| compound | symmetry | system | method | remark | result | experiment |
|---|---|---|---|---|---|---|
| epsilon-FeSi | P213 | - | SevenNet-l3i5 (machine-learned potential) | without LO-TO splitting | highest optical phonon frequency at Γ 385 cm-1 | highest zone-centre phonon = 454 cm⁻¹ (cubic B20, single crystal, 4 K, far-infrared reflectivity) |
| rutile TiO2 | P42/mnm, tetragonal | +2.4% biaxial strain in the (100) plane | DFT-PBEsol | - | average volume per atom 10.5 A^3/atom | unstrained TiO2 (P42/mnm): volume = 10.41 Å³/atom (diffraction) |
| HgAl2Se4 | Fd-3m, cubic | - | DFT-PBE | - | average volume per atom 23.8 A^3/atom | HgAl2Se4 (I-4): volume = 24.99 Å³/atom (diffraction) |
| CaNi2As2 | I4/mmm | - | PET-OMat-S (machine-learned potential) | - | formation energy -0.66 eV per atom | - |